Volume: calculated and measured

Fe(NH3)2C2O4 (C2/c)
- measured: 10.59 Å³/atom (293 K, diffraction)
- calculated, r2SCAN+U+rVV10: 10.22 Å³/atom

EuPt4B (P6/mmm)
- measured: 16.94 Å³/atom (293 K, diffraction)
- calculated, r²SCAN: 16.48 Å³/atom
- calculated, PBE+U: 16.95 Å³/atom
- calculated, GGA-PBE: 16.8 Å³/atom

NaScSi2O6 (C2/c)
- measured: 11.38 Å³/atom (diffraction)
- measured: 11.38 Å³/atom (298 K, diffraction)
- calculated, GGA-PBEsol: 11.43 Å³/atom
- calculated, HSE: 11.47 Å³/atom
- calculated, GGA-PBE: 11.69 Å³/atom

pyrite-type NiS2 (Pa-3)
- measured: 15.32 Å³/atom (295 K, diffraction)
- calculated, GGA-PBEsol: 14.02 Å³/atom
- calculated, GGA-PBE: 14.78 Å³/atom
- calculated, PBE0: 15.78 Å³/atom

PtC10N2H8Cl2F2 (P-1)
- measured: 11.95 Å³/atom (150 K, diffraction)
- calculated, r2SCAN+D3(BJ): 11.56 Å³/atom
- calculated, r2SCAN+rVV10: 11.38 Å³/atom
- calculated, r2SCAN+D3(BJ)-ATM+SOC: 11.7 Å³/atom

C6H6BrClKNO3S (P21/c)
- measured: 13.23 Å³/atom (293 K, diffraction)
- calculated, r2SCAN+rVV10: 12.58 Å³/atom

K2GeSi6O15 (Cc)
- measured: 13.29 Å³/atom (diffraction)
- calculated, r²SCAN: 13.3 Å³/atom

Rb3Mo2Br9 (P63/mmc)
- measured: 31.38 Å³/atom (diffraction)
- calculated, r2SCAN+U+rVV10: 31.94 Å³/atom
- calculated, r2SCAN+rVV10: 30.98 Å³/atom

cubic perovskite KMgF3 (Pm-3m)
- measured: 12.70 Å³/atom (diffraction)
- measured: 12.67 Å³/atom (diffraction)
- calculated, GGA-PBEsol: 12.63 Å³/atom
- calculated, GGA-PBE: 13.29 Å³/atom
- calculated, r²SCAN: 12.63 Å³/atom

Eu2Re6S11 (R-3c)
- measured: 19.55 Å³/atom (diffraction)
- calculated, r²SCAN: 19.71 Å³/atom

Yb2O3 (Ia-3)
- measured: 14.18 Å³/atom (diffraction)
- calculated, r²SCAN: 14.09 Å³/atom

langasite-type Ba3Ga2Ge4O14
- measured: 14.34 Å³/atom (diffraction)
- calculated, r²SCAN: 14 Å³/atom